Computed values

Crystal	Space group	System	Method	Remark	Result	expt.
nickel titanium (TiNi)	P4/mmm, no. 123	-	PBEsol	-	crystallographic density Dx 6.776 g/cm³; ⟨dNN⟩ 2.570 Å; a-axis length 3.000 Å; length of lattice vector c 2.901 Å; avg. NN distance at the Ni site (12 neighbors) 2.697 Å	TiNi (phase not stated): density = 6450 kg/m³
Zr₃Si₅Ge₈	Pmm2, no. 25	-	PW91	-	near-Fermi-level density of states (DOS, window half-width ≈ 0.4 eV) 0.535 states/eV per atom	-
BaSrHf₂O₆	P4/mmm, no. 123	+0.5% uniaxial strain along [001]	r²SCAN	doubtful	orientationally averaged effective hole mass (harmonic average) 1.263 m_e	-
BiSbTe3	Cc	at 0.5 GPa	PBE	-	a-axis length 11.52 Å; cell length b 8.091 Å; length of lattice vector c 7.806 Å; crystallographic density Dx 6.835 g/cm³; ⟨dNN⟩ 2.942 Å; minimum distance from Bi to its nearest neighbors 3.013 Å	-
Hg₃Cd₃STe₅	Pmmm, no. 47	-	r²SCAN	doubtful: it includes the strain energy of another functional's geometry	enthalpy of formation -0.25 eV/atom	-
NbNi4Sn	F-43m	on the lattice of ZrNi4Sn	rev-vdW-DF2	-	near-Fermi-level density of states (DOS, window half-width ≈ 0.2 eV) 0.865 states/eV per atom; degree of spin polarisation around EF -23.48 %; largest local magnetic moment (spin contribution) 0.205 μB	-
AuCo₂Sn	P6̄m2, no. 187	-	SevenNet-l3i5 (machine-learned potential)	-	Voigt–Reuss–Hill shear modulus 26.98 GPa; E_VRH 75.71 GPa; elastic constant C11 155.8 GPa; elastic constant C12 134.9 GPa; elastic constant C13 93.26 GPa; elastic constant C33 214.8 GPa	-
PbSiAs2	R3m	-	PBE+D3(BJ)	-	crystallographic density Dx 5.637 g/cm³; ⟨dNN⟩ 2.458 Å; a-axis length 3.883 Å; length of lattice vector c 26.07 Å; avg. NN distance at the Si site (4 neighbors) 2.430 Å	-
ordered PbTe₀.₇₅Se₀.₂₅	Pm3̄m, no. 221	+1% uniaxial strain along [110]	PET-MAD-S 1.6 (machine-learned potential)	-	V/N 34.0 Å³/atom	-
scandium monoarsenide (ScAs)	Fm3̄m, no. 225	on the lattice of ScP	r²SCAN	-	Hill-averaged Poisson ratio 0.260; polycrystalline longitudinal sound velocity 6.508 km/s; transverse acoustic velocity vT in polycrystalline form 3.706 km/s; elastic Debye temperature θD 461.2 K	-
CdZn₂Te₃	I4̄m2, no. 119	+1.5% shear strain between [001] and [110]	PET-MAD-S 1.6 (machine-learned potential)	-	wavenumber of the lowest-lying optical phonon at the Brillouin zone centre (negative if imaginary) 42.75 1/cm	-
monoclinic ZrO2	P21/c	-	PBEsol	-	enthalpy of formation -3.52 eV/atom	formation enthalpy = -1097.5 kJ/mol (baddeleyite, 298 K)
MnCoP	Pnma, no. 62	-	CHGNet 0.3.0 (machine-learned potential)	-	V/N 11.2 Å³/atom	volume = 11.63 Å³/atom (diffraction)
CdCu₃O₄	P3m1, no. 156	-	AM05	-	enthalpy of formation -0.53 eV/atom	-
strontium lanthanum gallate (SrLaGaO₄)	I4mm, no. 107	+1.5% biaxial strain in the (110) plane	PBEsol	-	effective mass of electrons 0.66 m_e	-
In2SeS	R3m	-0.75% biaxial strain in the (0001) plane	PBEsol+D3(BJ)	-	calculated smallest valence-to-conduction band gap at the same k-point 0.509 eV	-
InAlSe3	Cm	-	PBE+D3(BJ)	-	calculated bandgap 0.47 eV	-
ordered Ge₀.₂₅Si₀.₇₅O₂	Cmmm, no. 65	-0.8% biaxial strain in the (001) plane	PBEsol	-	effective mass of electrons 0.43 m_e	-
FePt₂Ni	P4/mmm, no. 123	+2% uniaxial strain along [001]	LDA	-	magnetic moment per atom 1.14 Bohr magnetons per atom	-
tantalum(V) oxide (Ta₂O₅)	Pbam, no. 55	-	HSE06@PBE	-	calculated bandgap 4.86 eV	Ta2O5 (phase not stated): band gap = 4.2 eV (300 K)
VSnSe4	-	sheet, -1% uniaxial strain in its plane, at right angles to a shortest lattice vector	PBEsol	-	a-axis length 3.487 Å; cell length b 6.500 Å; ⟨dNN⟩ 2.523 Å; thickness t measured between outermost atomic centres 3.137 Å; minimum distance from Se to its nearest neighbors 2.472 Å; first-shell Se bond distance (max.) 2.703 Å	-
Mg₄Zn₃O₇	R3̄m, no. 166	R-3m order with 43% unlike pairs	PBE	-	orientationally averaged effective hole mass (harmonic average) 1.133 m_e; ΔE vs. R3m order -1.430 meV/atom	-
SrVO₃	Pm3̄m, no. 221	on the lattice of SrMoO3	PW91	-	near-Fermi-level density of states (DOS, window half-width ≈ 0.2 eV) 0.405 states/eV per atom; degree of spin polarisation around EF 26.30 %; largest local magnetic moment (spin contribution) 0.415 μB	-
PdGeO2	R-3m	-2.4% biaxial strain in the (0001) plane	PBEsol	doubtful	E_strained − E_unstrained 8.360 meV/atom	-
PbSiGe₂	P1, no. 1	-	PBE	-	V/N 27.0 Å³/atom	-
GdB6	Pm-3m	-	MACE-MPA-0 (machine-learned potential)	-	Voigt–Reuss–Hill shear modulus 76.97 GPa; E_VRH 200.8 GPa; elastic constant C11 381.6 GPa; elastic constant C12 66.18 GPa; elastic constant C44 45.48 GPa	Young's modulus = 209 GPa (polycrystal, 96.7% dense), C11 = 467 GPa (single crystal, 200 K, ultrasonic), C12 = 51 GPa (single crystal, 200 K, ultrasonic), C44 = 42 GPa (single crystal, 200 K, ultrasonic)
L12 LuAl₃	Pm3̄m, no. 221	-	rev-vdW-DF2	-	Hill-averaged Poisson ratio 0.184; polycrystalline longitudinal sound velocity 5.340 km/s; transverse acoustic velocity vT in polycrystalline form 3.324 km/s; elastic Debye temperature θD 415.0 K	-
ordered Ba₀.₅Sr₀.₅F₂	P4/mmm, no. 123	-1% biaxial strain in the (100) plane	PBE+D3(BJ)	-	E_strained − E_unstrained 1.083 meV/atom; average in-plane stress (tensile positive) -1.017 GPa	-
InB2AlN4	P-4m2	-	PBE	-	V/N 9.2 Å³/atom	-
ordered Zr₀.₅Hf₀.₅O₂	I4̄m2, no. 119	+3% biaxial strain in the (001) plane, other dimensions held	PBEsol	-	⟨dNN⟩ 2.114 Å; minimum distance from Hf to its nearest neighbors 2.109 Å; first-shell Hf bond distance (max.) 2.118 Å	-
Cu2PbSiSe4	I-4	-	PBE	doubtful	effective mass of electrons 0.41 m_e	-
PbCdTe₂	C2/m, no. 12	-	PBE	-	V/N 31.7 Å³/atom	-